compound, space group, system, experiment, theory, theoretical electronic band gap [eV]
YScO2, R-3m, at 12 GPa, -, HSE, 0.00
A15 Zr3Au, -, -, "band gap = 0 eV (a metal, no gap)", PBEsol+SOC, 0.00
WPt3, I4/mmm, at p = 5 GPa, -, GGA-PBEsol, 0.00
CsSbO2, C2/c, -, -, DD-PBE0, 4.29
TiNbAl4, F-43m, on the lattice of LuNbAl4, -, r²SCAN, 0.00
V2B3, Cmcm, -, -, HSE, 0.00
Co2FeGa, P4/mmm, -, "Co2FeGa (Fm-3m): band gap = 0 eV (metallic, no gap)", TM, 0.00
YAgSSe, Cmm2, uniaxial strain ε = +0.75% along [010], -, r²SCANh, 1.90
thortveitite-type Y2Si2O7, -, -, -, HSE, 6.61
M-type LuTaO4, -, -, -, HSE, 5.65
Be4Se3O, P-43m, -, -, N12-SX, 2.56
Ba4ZnIn, P4/mmm, in the Sr4ZnIn lattice, -, HSE, 0.00